First-principles data

Formula & Symmetry & Case & Functional & Result & observed \\
\hline
tetragonal ZnAl₂HfN₄ & I4̄2m & - & PET-MAD-S 1.6 (machine-learned potential) & K0 178 GPa & - \\
orthorhombic NbCu₂CoAl₂ & Pmma & in the NbRu₂CoAl₂ lattice & DFT-r2SCAN & density of states within about 0.4 eV of the Fermi energy 0.498 states/eV per atom; spin polarization around the Fermi energy -2.47 %; largest single-site spin moment (m_max) 0.989 μ_B & - \\
C20Cl14N4 & P-1 & at 3 GPa & HSE06+D3(BJ) & calculated direct gap Eg,dir 1.963 eV; harmonic mean of the directional hole effective masses 3.092 m0 & - \\
YNi2Ga & P63/mmc & - & DFT-PBEsol & atomic volume 15.9 Å³/atom & - \\
trigonal Na₂Ta₂Se₃S & P3m1 & -1% biaxial strain parallel to (0001) & DFT-r2SCAN & electron effective mass 0.49 m0 & - \\
Ru3Si2B2 & Cmmm & - & DFT (LDA) & calculated bandgap energy 0.00 eV & - \\
rhombohedral RbLaS₂ & R3̄m & - & DFT-HSE06 & calculated direct gap Eg,dir 3.762 eV; harmonic mean of the directional hole effective masses 0.731 m0 & - \\
Heusler TiCo₂Sn & - & - & rSCAN & density of states within about 0.2 eV of the Fermi energy 0.218 states/eV per atom; average Fermi velocity 4.399 10⁵ m/s; spin polarization around the Fermi energy 99.47 %; largest single-site spin moment (m_max) 1.198 μ_B & ordered moment 1.03 μB (for Co, Moment per Co) \\